Simulation summary

1. Sn<sub>2</sub>Au<sub>7</sub>Ca<sub>2</sub> [C2/m]: DFT-r2SCAN colour CIELAB (L*) 83, colour CIELAB (a*) 0.00, colour CIELAB (b*) 5, colour CIELAB (C*) 5
2. CaBi2F8 [I4/mmm]: DFT-r2SCAN elastic constant (C11) 102 GPa, elastic constant (C12) 76.7 GPa, elastic constant (C13) 36.2 GPa, elastic constant (C33) 105 GPa, elastic constant (C44) 20.0 GPa, elastic constant (C66) 39.6 GPa
3. Sr8Rh5 [Pm-3m]: DFT-r2SCAN mean Bader charge (Sr) 1.17 e, mean Bader charge (Rh) -1.88 e
4. Ce<sub>3</sub>SrS<sub>6</sub> [P2<sub>1</sub>/m]: DFT-HSE06 sizes of the largest moments within atomic spheres (Ce) 0.94 μB, sizes of the largest moments within atomic spheres (S) 0.16 μB
5. K<sub>3</sub>NaSe<sub>2</sub>O<sub>6</sub> [P-3m1]: DFT-HSE06 calculated least direct gap 5.75 eV, calculated band gap with spin-orbit coupling 5.55 eV
6. RuAg<sub>3</sub>Br<sub>6</sub>Cl<sub>2</sub> [C2/m]: r²SCAN+rVV10 states at the Fermi level 0.39 per eV per atom
7. B1 InAs: DFT-r2SCAN states at the Fermi level per eV per atom of its element (In 5s) 0.090, states at the Fermi level per eV per atom of its element (In 5p) 0.12, states at the Fermi level per eV per atom of its element (As 4s) 0.021, states at the Fermi level per eV per atom of its element (As 4p) 0.91
8. Ru<sub>2</sub>Bi<sub>5</sub>O<sub>12</sub> [C2/m]: DFT-r2SCAN mean Bader basin volume (Bi) 17.8 Å³, mean Bader basin volume (Ru) 10.4 Å³, mean Bader basin volume (O) 13.6 Å³
9. SnTe [Pnma]: DFT-r2SCAN r2SCAN gap without the coupling 0.30 eV; vs measured: SnTe (rock salt, Fm-3m): band gap = 0.18 eV
10. Pt<sub>3</sub>NiV<sub>2</sub> [Pmm2]: DFT-r2SCAN resistivity times mean free path along worst axis 38.4 ×10⁻¹⁶ Ω m²
11. NpNi<sub>2</sub>NaO<sub>6</sub> [R3]: r²SCAN+U nearest neighbours (Ni–O) 2.01 Å, nearest neighbours (Np–O) 2.01 Å, nearest neighbours (Na–O) 2.24 Å
12. Cm<sub>2</sub>SeCl<sub>4</sub> [C2/c]: r²SCAN+rVV10 sizes of spin moments (with spin-orbit coupling, Cm) 6.54 μB
13. GaV<sub>2</sub>C [R-3m]: DFT-r2SCAN bulk modulus 167 GPa
14. Pd<sub>3</sub>Se<sub>4</sub> [Fd-3m]: DFT-r2SCAN colour CIELAB (L*) 81, colour CIELAB (a*) 3, colour CIELAB (b*) 5, colour CIELAB (C*) 6
15. CaGa<sub>2</sub>Se<sub>4</sub>O<sub>12</sub> [P-1]: DFT-r2SCAN electron density of states mass 6.9 m_e, effective density of conduction states at 300 K 4.5e+20 per cm³, distance to the next conduction band 0.01 eV, hole mass 9.2 m_e, hole density of states mass 12 m_e, effective density of valence states at 300 K 9.9e+20 per cm³
16. Rh<sub>3</sub>TaLa<sub>2</sub>As<sub>4</sub> [P-4m2]: DFT-r2SCAN magnetisation 0.046 T, spin polarisation at Fermi level 26 %
17. Zn<sub>4</sub>Pd<sub>5</sub>Sc [P4/mmm]: DFT-r2SCAN mean Bader basin volume (Sc) 10.0 Å³, mean Bader basin volume (Pd) 18.1 Å³, mean Bader basin volume (Zn) 11.7 Å³
18. C<sub>18</sub>H<sub>18</sub>Br<sub>2</sub>N<sub>2</sub>O<sub>2</sub> [P-1]: DFT-HSE06 calculated band gap 4.42 eV
19. MnRuIrSn [F-43m]: DFT-r2SCAN states at Fermi level with spin-orbit coupling 0.47 per eV per atom
20. PdBa<sub>4</sub>O [Cmcm]: DFT-r2SCAN field gradient Vzz (O) 0.65 ×10²¹ V/m², field gradient's asymmetry (O) 0.21, quadrupole coupling size (O) 0.401 MHz, highest NQR line (O) 0.119 MHz
21. Cd2OSe [Cmc21]: DFT-r2SCAN field gradient Vzz (O) -1.36 ×10²¹ V/m², field gradient's asymmetry (O) 0.31, quadrupole coupling size (O) 0.843 MHz, highest NQR line (O) 0.248 MHz, field gradient Vzz (Se) 8.02 ×10²¹ V/m², field gradient's asymmetry (Se) 0.72
22. SnPdCuS<sub>4</sub> [Imma]: DFT-r2SCAN electrons per atom (filled shells, Cu 3d) 9.7, band centre from the Fermi level (filled shells, Cu 3d) -2.58 eV, electrons per atom (filled shells, Pd 4d) 8.7, band centre from the Fermi level (filled shells, Pd 4d) -3.97 eV, electrons per atom (filled shells, Sn 5s) 1.2, band centre from the Fermi level (filled shells, Sn 5s) -8.84 eV
23. NpPbLi<sub>2</sub>Se<sub>4</sub> [P2/m]: DFT-r2SCAN distance to the next valence band of its spin 0.02 eV
24. Li13Sn5 [P-3m1]: DFT-r2SCAN states at the Fermi level per eV per atom of its element (Sn 5s) 0.012, states at the Fermi level per eV per atom of its element (Sn 5p) 0.50